When ScCl3 in R-3 is calculated with PET-OMATPES (a learned potential that was trained on r2SCAN), at its own relaxed structure and not DFT's, the volume is 28 Å^3/atom. Measurements on it find a volume of 26.11 Å³/atom (293 K, diffraction).